Benchmark for pekovite (SrSi2B2O8)

Volume
- calculated, r²SCAN+rVV10: 10.93 Å³/atom
- calculated, r2SCAN: 11.12 Å³/atom
- measured: 11.08 Å³/atom (diffraction)